First-principles data

formula  symmetry  system  measured  method  remark  result
ordered Ta0.5Nb0.5MoS4  Pm  uniaxially strained by -2.4% along [010]  -  r2SCAN+D3(BJ)  -  density of states within about 0.4 eV of the Fermi energy 0.462 states/eV per atom; strain energy Es 7.209 meV/atom; longitudinal stress in uniaxial tension (+) or compression (−) -5.374 GPa
ordered MgSn0.5Ge0.5O3  R3  -  -  PBE  -  effective mass of electrons 0.32 m_e
calcite-type scandium borate  -  +2.4% [0001]/[1-100] shear strain  -  HSEsol  -  theoretical minimum direct band gap 6.296 eV
ordered In0.5Al0.5Sb  R3m  at the lattice parameters of GaAlSb2  -  PBEsol  without LO-TO splitting  highest Γ-point phonon frequency 340 1/cm
germanium carbide  Cm  -  -  PBE  -  unit-cell parameter a 18.05 angstrom; lattice parameter b 3.101 angstrom; c 4.516 angstrom; ρ_calc 5.711 g/cm3; mean NN distance 1.815 angstrom; β (conventional cell) 103.2 °
2H-Si0.5Ge0.5  -  uniaxially strained by -2.25% along [1-100]  -  LDA  doubtful: the gap is so narrow that the bands may be crossed or inverted  theoretical minimum direct band gap 0.587 eV
TiBiFe2O6  R3  +1.5% biaxial strain in the (0001) plane  -  PBEsol  -  atomic volume 11.4 Å3/atom
BiAsTe2  P3m1  -  -  r2SCAN+rVV10  doubtful: it includes the strain energy of another functional's geometry  formation enthalpy -0.07 eV per atom
aluminum nitride  -  -  electronic permittivity = 4.6, refractive index = 2.15 (wurtzite, 300 K, infrared)  LDA  -  ε∞ (isotropic average) 4.548; directionally averaged long-wavelength refractive index 2.132; birefringence Δn (ne − no) 0.051
ordered W0.75Mo0.25O3  Amm2  +2.4% uniaxial deformation along [010], cell otherwise fixed  -  PBE0@PBE  -  theoretical minimum direct band gap 2.574 eV
AgTlSe2  P3m1  -  -  revPBE  -  density of states within about 0.2 eV of the Fermi energy 0.264 states/eV per atom; mean Fermi velocity ⟨vF⟩ 2.619 10⁵ m/s
MoNbSe2Te2  P2/m  -  -  PBE  -  ρ_calc 6.367 g/cm3; mean NN distance 2.642 angstrom; unit-cell parameter a 6.009 angstrom; lattice parameter b 3.464 angstrom; c 7.720 angstrom; β (conventional cell) 102.3 °
tungsten diselenide  -  freestanding sheet  -  HSE06@PBE  -  theoretical minimum direct band gap 2.055 eV
Hf2LaNaO6  P4/mmm  -  -  TPSS  doubtful  effective mass of electrons 0.61 m_e
α-PbO2-type titania  -  (010) plane strained biaxially by -1.5%  unstrained TiO2 (rutile, P42/mnm): highest zone-centre phonon = 826 cm⁻¹ (Raman)  PBE  without LO-TO splitting  highest Γ-point phonon frequency 801 1/cm
CuScTe2  R-3m  -  -  rSCAN  -  theoretical E_gap 0.16 eV
As5GaIn5Sb  P3m1  -  -  r2SCAN  -  lowest zone-centre optic mode frequency (negative when imaginary) 26.14 1/cm
GeO8TiZr2  Cm  -  -  HSE06  -  theoretical E_gap 4.78 eV
Ba2O9SrZr3  Cmmm  -  -  RPBE  doubtful: it includes the strain energy of another functional's geometry  formation enthalpy -3.06 eV per atom
Cu2InO4Sc  P-3m1  -  -  r2SCAN  -  formation enthalpy -1.96 eV per atom
ordered Zr0.25Ti0.75Se2  Cmmm  -  -  MACE-MPA-0 (machine-learned potential)  -  formation enthalpy -1.01 eV per atom
As6Gd5Mg2  Pbam  -  -  PBE+U  -  largest atomic spin magnetic moment 6.960 Bohr magnetons
NdPd2Si2  I4/mmm  -  -  PBEsol  -  magnetization M 0.67 μB per atom
Co2PdPt3Si3  Amm2  uniaxially strained by +0.75% along [100]  -  PBEsol  -  atomic volume 13.4 Å3/atom